formula  space group  case  lab value  method  result
copper indium iridium oxide (CuInIr4O8)  F-43m  under uniaxial strain of +2.4% in the [110] direction, other dimensions fixed  -  MACE-MPA-0 (machine-learned potential)  strain energy 3.306 meV per atom; stress along the uniaxial loading direction (positive for tension) 3.505 GPa
palladium nickel zinc nitride (Pd3Ni3Zn2N2)  P4mm  -  -  PBEsol  mean atomic volume 12 Å³/atom
HfZr2CN2  P3m1  -  -  AM05  average DOS within approximately ±0.2 eV of the Fermi level 0.288 states/eV per atom
lead titanate  Pm-3m  -  PbTiO3 (P4mm): volume 12.66 Å³/atom (90 K, diffraction)  PBE  mean atomic volume 12 Å³/atom